## zinc metasilicate in Ibam, Fe-for-Si substitution, 1 in 8
PBEsol results
energy of substitution: 6.2 eV

## LaMnIn5 in P4/mmm
r²SCAN results
volume: 25 Å^3/atom

## (11-20)-oriented Hf3ZrN3 surface in R3m, 6.4 Å film
r²SCAN results
surface energy per unit area: 2.5 J/m2

## ordered GaP0.25As0.5Sb0.25 in Amm2, neutral Sb vacancy, 32-atom cell, from the pure elements
r²SCAN results
ΔEf: 2.4 eV

## Al4AsSb3 in I-42m, neutral Sb vacancy (site 3 of 3), 32-atom cell
optB86b-vdW results
remark: doubtful
net spin magnetisation per cell: 0.334 μ_B
maximum atom-resolved spin moment: 0.027 μ_B

## WInO4 in Cmmm
r²SCAN results
density of states within about 0.2 eV of the Fermi energy: 0.182 states/eV per atom

## LaRuFeP2 in I-4m2, (100) surface, 3.9 Å film
r²SCAN results
net magnetic moment μ: 0.5 Bohr magnetons per atom

## (101)-oriented VW4Si3 surface in I4/mcm, 10.7 Å film
r²SCAN results
density of states within about 0.2 eV of the Fermi energy: 0.679 states/eV per atom

## tin(II) selenide in P21/m, ultrathin sheet, 2 layers
rVV10 results
remark: doubtful: the cells may differ in a second way, such as a distortion that only some of them made, so their differences needn't come from the stated change
E_vac − E_VBM: 4.6 eV
experiment: SnSe (orthorhombic (GeS-type, Pnma)): ionisation energy 4.92 eV ((100) face, XPS secondary cut-off)

## Cu8P in I4/mmm
r²SCAN results
lattice parameter along the a axis: 7.592 Å
unit cell dimension c: 3.613 Å

## (001)-oriented YNi2Zn surface in Pmma, 6.5 Å film
r²SCAN+rVV10 results
WF: 3.6 eV

## Cs4NiO4 in C2/m
PET-OMat-S (machine-learned potential) results
volume: 26 Å^3/atom

## CaOBr, Se substituting for Br in a sheet, 1 in 8
PBEsol results
computed largest spacing between adjacent energy levels near the Fermi level: 1.529 eV
computed HOMO-LUMO energy gap ΔEHL: 0.000 eV

## AgGeAsO5 in C2/c
r²SCAN results
lattice parameter along the a axis: 6.705 Å
unit-cell parameter b: 8.811 Å
unit cell dimension c: 6.832 Å

## (11-20)-oriented cesium strontium bromide surface in R-3, 8.1 Å film
BLYP results
remark: doubtful: it includes the strain energy of another functional's geometry
surface energy per unit area: 0.1 J/m2

## (110)-oriented Sc2HfCu surface in P4/mmm, 8.9 Å film
PBEsol results
density of states within about 0.2 eV of the Fermi energy: 1.192 states/eV per atom